First-principles data

Crystal	Space group	System	Method	Remark	Result	measured
triclinic KGaF3	No. 2	-	PBEsol	doubtful	hole effective mass (harmonic mean over directions) 4.239 m_0	-
monoclinic NbP2	No. 12	+0.5% biaxial strain in the (001) plane	HSEsol	doubtful: the cell isn't fully relaxed	calculated VBM–CBM gap 0.00 eV	-
TiNiGa	P-62m	+0.5% biaxial strain in the (10-10) plane	MACE-MPA-0 (machine-learned potential)	-	average volume per atom 14.0 Å³ per atom	unstrained TiNiGa (P-62m): volume = 14.08 Å³/atom (diffraction)
tetragonal Ti3MoRu2	No. 123	on the lattice of Zr3MoRu2	PBEsol	without LO-TO splitting	highest optical phonon frequency at Γ 278 1/cm	-
monoclinic Li2Tl2STe3	No. 5	-	MACE-MPA-0 (machine-learned potential)	without LO-TO splitting	highest optical phonon frequency at Γ 343 1/cm	-
orthorhombic Ge2ZrTiO8	No. 35	-	MS-PBEl	-	calculated smallest direct gap 2.218 eV	-
monoclinic Sr2Au4ZnAgAl4	No. 12	-	r2SCAN+SOC	doubtful: it includes the strain energy of another functional's geometry	formation energy -0.57 eV per atom	-
rhombohedral Al4N3As	No. 166	-	HSE06	-	average DOS within approximately ±0.2 eV of the Fermi level 0.108 states/eV per atom	-
W3VCN	Imm2	+3% biaxial strain in the (010) plane	PBEsol	-	frequency of the lowest Γ-point optical mode (negative values denote imaginary frequencies) 78.14 1/cm	-
cubic BaSrGa	No. 216	-	PBEsol	-	second-order elastic constant C44 7.92 GPa; intraband plasma frequency ωp (isotropic average) 2.511 eV; (ρλ)_avg over directions 24.68 10⁻¹⁶ Ω m²; Poisson's ratio νH in the Hill approximation 0.272; longitudinal acoustic velocity (polycrystalline average) 2.959 km/s; aggregate shear-wave velocity VS 1.655 km/s	-
cubic ScHfRuCo	No. 216	-	r2SCAN	-	average volume per atom 15.9 Å³ per atom	-
tetragonal Y2OsAgC	No. 123	-	HSE06	-	frequency of the lowest Γ-point optical mode (negative values denote imaginary frequencies) 48.64 1/cm	-
Ba2MgAl7	P-4m2	-	r2SCAN	-	average volume per atom 24.4 Å³ per atom	-
rhombohedral ZnIn2TiO6	No. 146	-3% uniaxial strain along [0001]	SCAN+rVV10	-	average volume per atom 11.2 Å³ per atom	-
tetragonal Sr2Fe2OS2Cl2	No. 139	-	r2SCAN+SOC	-	average DOS within approximately ±0.2 eV of the Fermi level 0.331 states/eV per atom; maximum local spin moment 3.573 μ_B; maximum absolute local orbital moment 0.040 μ_B	-
cubic VCr	No. 221	-	r2SCAN	-	second-order elastic constant C44 13.53 GPa; Poisson's ratio νH in the Hill approximation 0.426	-